## rhombohedral BiFeO3 (space group R3c), +1% uniaxial strain along [11-20], other dimensions held
GGA-PBE results
remark: not the ground state
density of states within about 0.2 eV of the Fermi level: 0.606 states/eV per atom
spin polarisation near the Fermi level: -57.98 %
largest spin moment on one atom: 3.392 μB
energy relative to the unstrained cell: 0.518 meV/atom
uniaxial stress, positive in tension: 1.793 GPa
observed: unstrained BiFeO3 (rhombohedrally distorted perovskite, R3c): ordered moment = 4.11 μB (single crystal, for Fe)

## MnFe (space group P4/nmm), biaxially strained by +1.5% in the (001) plane
r²SCAN results
density of states within about 0.2 eV of the Fermi level: 0.864 states/eV per atom
mean Fermi velocity: 2.385 10⁵ m/s
spin polarisation near the Fermi level: 48.27 %
largest spin moment on one atom: 2.520 μB

## Ca3La3Sn2 (space group Pmmm), -4.5% biaxial strain in the (001) plane
optB88-vdW results
density of states within about 0.2 eV of the Fermi level: 0.940 states/eV per atom
energy relative to the unstrained cell: 34.21 meV/atom
mean in-plane stress, positive in tension: -3.985 GPa

## AgTlSe2 (space group I-4m2)
r²SCAN results
density of states within about 0.2 eV of the Fermi level: 0.621 states/eV per atom
mean Fermi velocity: 5.117 10⁵ m/s

## Sr3Ti3In2C2 (space group P-4m2), keeping the Sr3Hf3In2C2 lattice
GGA-PBEsol results
density of states within about 0.2 eV of the Fermi level: 0.678 states/eV per atom

## SbTaP2I2 (space group P-6m2)
GGA-PBEsol results
density of states within about 0.2 eV of the Fermi level: 0.451 states/eV per atom

## GeSSe (space group P21/m)
GGA-PBEsol results
remark: doubtful
density of states within about 0.2 eV of the Fermi level: 0.134 states/eV per atom

## CoNiCu (space group Fmm2)
r²SCAN results
density of states within about 0.2 eV of the Fermi level: 0.832 states/eV per atom
mean Fermi velocity: 3.695 10⁵ m/s
spin polarisation near the Fermi level: -64.90 %
largest spin moment on one atom: 2.043 μB

## ordered Ge0.5Sn0.5PbC (space group Imm2)
r²SCAN results
density of states within about 0.2 eV of the Fermi level: 0.090 states/eV per atom

## W3Ti2 (space group I4/mmm)
GGA-PBE results
density of states within about 0.2 eV of the Fermi level: 1.173 states/eV per atom

## PtCu4 (space group R-3m), biaxially strained by +1.5% in the (0001) plane
DFT-LDA results
density of states within about 0.2 eV of the Fermi level: 0.348 states/eV per atom

## W2AgPt (space group Pmm2), keeping the W2CoPt lattice
SCAN results
density of states within about 0.2 eV of the Fermi level: 0.401 states/eV per atom
mean Fermi velocity: 4.707 10⁵ m/s

## NbMoN2 (space group P-3m1), +1.6% biaxial (0001) strain at constant perpendicular cell length
GGA-PBE results
density of states within about 0.2 eV of the Fermi level: 0.424 states/eV per atom
mean Fermi velocity: 5.569 10⁵ m/s
mean in-plane stress, positive in tension: 10.88 GPa

## Fe2S3 (space group R-3c), uniaxially strained by -3% along [0001]
GGA-PBE results
remark: doubtful
density of states within about 0.2 eV of the Fermi level: 0.363 states/eV per atom

## TaNi3 (space group I4/mmm), keeping the TaPd3 lattice
WC results
density of states within about 0.2 eV of the Fermi level: 0.486 states/eV per atom
mean Fermi velocity: 3.661 10⁵ m/s
largest spin moment on one atom: 0.000 μB

## LaPtBi (space group P-6m2), at 2 GPa
r²SCAN results
density of states within about 0.2 eV of the Fermi level: 0.425 states/eV per atom
mean Fermi velocity: 3.845 10⁵ m/s

## YMnO3 (space group P63/mmc), on the lattice of ScMnO3
GGA-PBE results
density of states within about 0.2 eV of the Fermi level: 0.119 states/eV per atom
spin polarisation near the Fermi level: -25.30 %
largest spin moment on one atom: 3.706 μB
observed: unstrained YMnO3 (hexagonal, P63cm): ordered moment = 3.24 μB (for Mn, 6 K, neutron powder diffraction)

## TiMoTe4 (space group P-6m2), [11-20]–[0001] shear strain: +4.5%
DFT-LDA results
density of states within about 0.2 eV of the Fermi level: 0.360 states/eV per atom
energy relative to the unstrained cell: 2.882 meV/atom
shear stress: 0.761 GPa

## Y2AsTe2S (space group P-3m1)
r²SCAN results
density of states within about 0.2 eV of the Fermi level: 0.800 states/eV per atom

## Zr3MoN4 (space group P-6m2)
LAK results
density of states within about 0.2 eV of the Fermi level: 0.485 states/eV per atom

## W2MoReSeS7, nanosheet
r²SCAN results
density of states within about 0.2 eV of the Fermi level: 0.239 states/eV per atom
spin polarisation near the Fermi level: 55.33 %
largest spin moment on one atom: 0.498 μB

## Sn2HfRuO6 (space group P4/mmm)
RPBE results
density of states within about 0.2 eV of the Fermi level: 0.347 states/eV per atom
spin polarisation near the Fermi level: -33.83 %
largest spin moment on one atom: 1.188 μB

## ordered Ta0.5Nb0.5As0.5P0.5 (space group Imm2), uniaxially strained by +0.8% along [010]
GGA-PBEsol results
density of states within about 0.2 eV of the Fermi level: 0.149 states/eV per atom
energy relative to the unstrained cell: 0.662 meV/atom
uniaxial stress, positive in tension: 1.689 GPa

## SnAsGe2 (space group Pmm2), under 8 GPa pressure
MS2 results
remark: doubtful
density of states within about 0.2 eV of the Fermi level: 0.359 states/eV per atom

## A15 V3Si, biaxially strained by -1% in the (111) plane
AM05 results
density of states within about 0.2 eV of the Fermi level: 1.441 states/eV per atom
energy relative to the unstrained cell: 1.970 meV/atom
mean in-plane stress, positive in tension: -2.885 GPa

## TiNbSi4 (space group Amm2)
MS2 results
density of states within about 0.2 eV of the Fermi level: 0.399 states/eV per atom

## ThRu2Pb2 (space group I4/mmm)
GGA-PBEsol results
density of states within about 0.2 eV of the Fermi level: 0.550 states/eV per atom

## rhombohedral Sb, biaxially strained by +0.5% in the (0001) plane
r2SCAN+D4 results
remark: doubtful: the k-mesh, or the interpolation on it, may be too coarse
density of states within about 0.2 eV of the Fermi level: 0.066 states/eV per atom

## BeAl (space group Pm-3m)
r²SCAN results
density of states within about 0.2 eV of the Fermi level: 0.301 states/eV per atom
mean Fermi velocity: 14.35 10⁵ m/s

## Cr2CoAl (space group F-43m)
PW91 results
remark: doubtful
density of states within about 0.2 eV of the Fermi level: 0.842 states/eV per atom
mean Fermi velocity: 1.617 10⁵ m/s

## NaHgSc2Te4 (space group P4/mmm)
GGA-PBE results
density of states within about 0.2 eV of the Fermi level: 0.332 states/eV per atom
shear modulus (Hill average): 21.58 GPa
Young's modulus (Hill average): 56.49 GPa
elastic constant C11: 101.5 GPa
elastic constant C12: 24.40 GPa
elastic constant C13: 25.95 GPa

## Bi2Se3 (space group Immm)
revPBE+D3(BJ) results
remark: doubtful
density of states within about 0.2 eV of the Fermi level: 0.560 states/eV per atom